Calculated properties

Within MACE-MPA-0 (machine-learned potential), ordered Nb$_3$In$_{0.5}$Ga$_{0.5}$ (space group Pm$\bar{3}$, no. 200) is found to have a min. optical phonon freq. at Γ (imag. as negative) of 37.34 cm-1.
Within DFT (LDA), cubic perovskite lead(II) zirconate is found to have a Voigt–Reuss–Hill shear modulus of 86.09 GPa, an E$_{Hill}$ of 223.0 GPa, an elastic stiffness coefficient c$_{11}$ of 352.4 GPa, an elastic stiffness coefficient c$_{12}$ of 96.23 GPa and an elastic stiffness coefficient c$_{44}$ of 65.64 GPa. Experimentally, it has a C11 of 180.3 GPa (cubic perovskite, single crystal, paraelectric phase, softened close to the antiferroelectric transition temperature, Brillouin light scattering) and a C44 of 71.3 GPa (cubic perovskite, single crystal, paraelectric phase, about 151 K above the antiferroelectric transition, Brillouin light scattering).
Cd$_6$Te$_5$Se (space group P31m, no. 157) (under biaxial strain of +0.8% in the (0001) plane) was studied in PBE+D3, where its m$_e$* equals 0.05 m₀.
TaMo$_3$ (space group Pm$\bar{3}$n, no. 223) was studied in DFT-PBEsol, where its crystal density equals 12.04 g/cm3, its average nearest-neighbor distance ⟨d$_{NN}$⟩ equals 2.603 Å, its lattice parameter a equals 5.057 Å and its mean bond length between the Ta site and its 12 nearest neighbours equals 2.827 Å.
NaLiSbNbS6 (space group R3) was studied in DFT-PBEsol (remark: doubtful: it includes the strain energy of another functional's geometry), where its formation enthalpy equals -0.7 eV atom⁻¹.
NiAs-type chromium monoantimonide (+2% strain along the [11$\bar{2}$0] axis, no transverse cell relaxation) was studied in DFT-r2SCAN, where its total magnetic moment per atom equals 1.5 Bohr magnetons per atom.
InH$_2$F (space group P4/mmm, no. 123) (uniaxially strained by +1.5% along [001]) was studied in DFT (LDA), where its D(E) averaged from about 0.2 eV below to about 0.2 eV above E$_F$ equals 0.071 states/eV per atom, its energy relative to the unstrained structure equals 2.585 meV per atom and its longitudinal stress in uniaxial tension (+) or compression (−) equals 3.546 GPa.
Within DFT-HSE06, a 2D sheet of WO$_2$ (tungsten(IV) oxide) is found to have a CBM depth below vacuum of 4.9 eV.
Within DFT (LDA), ScTaCl$_8$ (space group P2, no. 3) is found to have a m$_e$* of 2.38 m₀.
Within DFT-PBEsol, L10 PtFe (space group P4/mmm) (remark: not the ground state) is found to have a cell volume per atom of 13 Å3/atom. As measured, PtFe (P4/mmm) has a volume of 13.80 Å³/atom (diffraction).
Within DFT-r2SCAN, InGa$_2$AlO$_6$ (space group R3, no. 146) (remark: doubtful) is found to have a hole eff. mass (directional harmonic avg.) of 1.613 m₀.
Cd2HgZn3S6 (space group P3m1) (on the lattice of Mg2HgZn3S6) was studied in PBE+U, where its computed direct band gap equals 1.087 eV.
KBBF (KBe$_2$BO$_3$F$_2$) was studied in DFT-PBE, where its cell volume per atom equals 12 Å3/atom. In experiments on KBe2BO3F2 (R32), the volume is 11.78 Å³/atom (diffraction).
Within DFT-PBE, Cu$_3$Al$_3$N$_2$F$_6$ (space group P$\bar{4}$m2, no. 115) (4 GPa) is found to have a lattice parameter a of 3.906 Å, a unit-cell edge length c of 9.576 Å, a crystal density of 4.700 g/cm3, an average nearest-neighbor distance ⟨d$_{NN}$⟩ of 1.948 Å, a minimum first-shell distance around Cu of 2.112 Å and a d$_{max}$ from Cu to its first coordination shell of 2.184 Å.
Within DFT-r2SCAN, Ta$_2$NbC$_3$ (space group P$\bar{6}$m2, no. 187) (uniaxially strained by -1% along [0001]) is found to have a crystal density of 10.40 g/cm3 and an average strain perpendicular to the loading direction of 0.237 %.
SnGeSiN$_4$ (space group Pm, no. 6) (+2% biaxial strain parallel to (001), zero out-of-plane strain) was studied in DFT-PBE (remark: doubtful), where its hole eff. mass (directional harmonic avg.) equals 2.056 m₀ and its energy relative to the unstrained structure equals 11.41 meV per atom.